Computed values

formula; symmetry; case; theory; remark; result; observed
NiCu2Ag; P4/mmm, tetragonal; at the lattice parameters of NiCu2Zn; DFT-LDA; doubtful; average vF 5.865 10⁵ m/s; -
SrPb; Cmcm; on the lattice of SrSn; DFT (PBEsol); doubtful; average vF 4.245 10⁵ m/s; -
NaYS2; R-3m, rhombohedral; -; PET-OMAD-S (machine-learned potential); without LO-TO splitting; highest optical phonon frequency at Γ 273 cm-1; highest zone-centre phonon 279 cm⁻¹ (powder, Raman)
Al; Fm-3m; +1.5% biaxial strain in the (001) plane; r2SCAN meta-GGA; -; "basal-plane resistivity scaling figure of merit (ρ0λ) 5.226 10⁻¹⁶ Ω m²; c-axis resistivity–mean free path product 5.525 10⁻¹⁶ Ω m²"; -